At the r2SCAN+D4 level, cubic scandium(III) oxide shows a lattice constant a of 9.810 Å. In the lab, it shows a = 9.81 Å (body-centred cubic).

At the optB86b-vdW level, TbIG (TbIG) shows a lattice constant a of 12.351 Å. When it is measured, a = 12.436 Å (garnet, 298 K).

At the PBE+D3 level, β-cadmium tellurite shows a lattice constant a of 7.447 Å, a lattice constant b of 14.551 Å and a lattice constant c of 11.106 Å. Experiment gives it a = 7.458, b = 14.522, c = 11.046 Å (293 K, diffraction, on the paper's own axes).

At the revTPSS level, russellite BWO shows a lattice constant a of 5.459 Å, a lattice constant b of 16.457 Å and a lattice constant c of 5.454 Å. Measurements on it find a = 5.42 Å (russellite, on the paper's own axes).

At the DFT-LDA level, CuNb$_3$O$_8$ in P2$_1$/c, no. 14 shows a lattice constant a of 7.392 Å, a lattice constant b of 4.997 Å, a lattice constant c of 15.052 Å and a cell angle β of 107.58 degrees. Experimentally, it has a = 7.536 Å (powder X-ray diffraction, on the paper's own axes).

According to optB88-vdW, CsCl-type ScAg has a lattice constant a of 3.416 Å. As measured, ScAg (Pm-3m) has a = 3.412 Å (diffraction).

At the HSEsol level, wulfenite (PbMoO4) in I41/a shows a lattice constant a of 5.409 Å and a lattice constant c of 11.934 Å. When it is measured, a = 5.43, c = 12.1 Å (tetragonal, single crystal).

At the rev-vdW-DF2 level, rock-salt europium(II) selenide in Fm$\bar{3}$m, no. 225 shows a lattice constant a of 6.045 Å. Experiment gives EuSe (Fm-3m) a = 6.191 Å (298 K).